Ag3Ni in #123 | PBEsol | volume: 15.0 Å³/atom
Pb2ZrTiO6 in Pmm2 | MACE-MPA-0 (machine-learned potential) (remark: doubtful: it relaxed to a cell whose proportions differ from the given one's by over 8%) | volume: 14.7 Å³/atom
HInO2 in #31 | PET-OMat-S (machine-learned potential) | volume: 10.4 Å³/atom; vs lab value: volume = 9.80 Å³/atom (diffraction)
LiLaW2O8 (lithium lanthanum tungstate) in #82, (001)-plane biaxial strain: -2% | PBEsol | volume: 12.8 Å³/atom